Simulation summary

Q: What does PBE+D3(BJ) give for ordered Cd0.375Zn0.625S [Pm]?
A: The conduction-band effective mass is 0.17 m₀.

Q: What does LDA give for Al3 As1 N1 P1 [P3m1]?
A: The theoretical highest occupied to lowest unoccupied eigenvalue gap is 0.000 eV.

Task: estimate the PBE result for a (100)-oriented surface of O4 Ru1 W1 [Cmmm] (13.6 Å film).
Answer: electron work function 5.63 eV

Task: estimate the PET-OMat-S (machine-learned potential) result for a nanosheet of ordered Al0.5Ga0.5N (remark: doubtful: the cell and its end members may not have kept one structure).
Answer: enthalpy of mixing from the two-dimensional end members AlN and GaN of the same structure type 6.390 meV/atom

Q: What does LDA give for a neutral H interstitial in MgCdZn2O4 [P3m1] (32-atom cell)?
A: The theoretical maximum gap around the Fermi energy is 0.497 eV and the theoretical highest occupied to lowest unoccupied eigenvalue gap is 0.000 eV.

Q: What does PBE give for a (001)-oriented surface of MgF2 (magnesium fluoride) [Pa-3] (9.9 Å film)?
A: The ionization energy is 8.18 eV.

Task: estimate the PBE result for the (10-10) surface of Mg2SnZn3S3Se3 [P31m] (6.0 Å film).
Answer: ionization energy 4.97 eV

Task: estimate the PBEsol result for Ge1 Mn3 [Pm-3m].
Answer: average DOS within approximately ±0.2 eV of the Fermi level 1.106 states/eV per atom, degree of spin polarisation around E_F 64.44 % and largest atomic spin magnetic moment 1.637 μ_B
When Ge1 Mn3 (Pm-3m) is measured, the ordered moment is 0.87 μB (powder, for Mn, saturation magnetisation per Mn).

Task: estimate the PET-OMat-S+D3(BJ) (machine-learned potential) result for W2SSe3 [C2/m].
Answer: mean atomic volume 19.4 Å3/atom

Task: estimate the PBEsol result for a (001)-oriented surface of Au3 Cd2 [C2/m] (4.7 Å film).
Answer: surface energy σ 0.90 J m-2

Task: estimate the PBE result for a (11-20)-oriented surface of Cd1 Pb1 S1 Se1 [R3m] (4.0 Å film).
Answer: ionization energy 5.09 eV

Q: What does PBEsol give for a nanosheet of ordered ZrSTe0.375Se0.625?
A: The ionization energy is 5.15 eV.

Q: What does SevenNet-0+D3(BJ) (machine-learned potential) give for Ba1 O6 Sn1 Sr1 Ti1 [Pmmm]?
A: The arithmetic mean of the Voigt and Reuss shear moduli is 92.44 GPa, the Hill-averaged Young's modulus is 231.5 GPa and the maximum zone-centre phonon frequency ω_max of the modelled cell is 745.6 cm-1.

Q: What does PBEsol give for ordered Al0.25In0.75Sb0.5As0.5 [Cmm2]?
A: The mean atomic volume is 29.9 Å3/atom.

Q: What does PBE+D3(BJ) give for Sc substituting for Ti in 1T-TiS2 [P-3m1] (under +3% of biaxial strain in the (0001) plane, 16.7% Sc)?
A: The average DOS within approximately ±0.4 eV of the Fermi level is 0.221 states/eV per atom.

Q: What does r2SCANh give for Pb1 Sn1 Te2 [R-3m]?
A: The theoretical maximum gap around the Fermi energy is 0.941 eV and the theoretical highest occupied to lowest unoccupied eigenvalue gap is 0.941 eV.

Q: What does PBEsol+D3 give for a (11-20)-oriented surface of CuPt-ordered InAs0.5Sb0.5 [R3m] (6.7 Å film)?
A: The CBM depth below vacuum is 4.43 eV.

Q: What does PET-OMAD-S (machine-learned potential) give for a neutral niobium antisite on the tungsten site (Nb_W) in Nb1 S4 W1 [P-6m2] (24-atom cell, from the pure elements) (remark: doubtful: it includes the strain energy of another functional's geometry)?
A: The ΔE_f is -1.00 eV.

Task: estimate the PBEsol result for a neutral antimony monovacancy (V_Sb) in ordered Ga0.5Al0.5P0.5Sb0.5 [Cm] (under -1.5% of biaxial strain in the (10-10) plane (on the ordered crystal's own axes), 36-atom cell).
Answer: average outward displacement of the defect's nearest neighbors -0.370 angstrom and maximum atomic displacement in the host lattice 0.680 angstrom

Task: estimate the r2SCAN+D3(BJ) result for Si substituting for Ga (site 5 of 8) in Ga8Se5S3 [P3m1] (12.5% Si) (remark: doubtful).
Answer: net spin magnetic moment per cell 0.457 μ_B and largest atomic spin magnetic moment 0.075 μ_B

Task: estimate the AM05 result for a thin film exposing the (110) face of Li1 Pd2 Sn1 (about 9 Å thick, with Zn for the outermost Sn).
Answer: electron work function 3.70 eV

Task: estimate the SevenNet-l3i5 (machine-learned potential) result for Ag1 Pt1 [P4/mmm] (remark: doubtful: the cell and its end members may not have kept one structure).
Answer: ΔE_mix vs. Fm-3m Ag and Fm-3m Pt 26.14 meV/atom

Task: estimate the PBEsol result for a (110)-oriented surface of Eu1 Zn3 [Fm-3m] (4.7 Å film).
Answer: electron work function 2.84 eV

Q: What does vdW-DF-cx give for substitutional indium on the silver site (In_Ag) (next to 12 Ag) in Ag7 Li1 [Fm-3m] (3.57% In)?
A: The average DOS within approximately ±0.4 eV of the Fermi level is 0.273 states/eV per atom.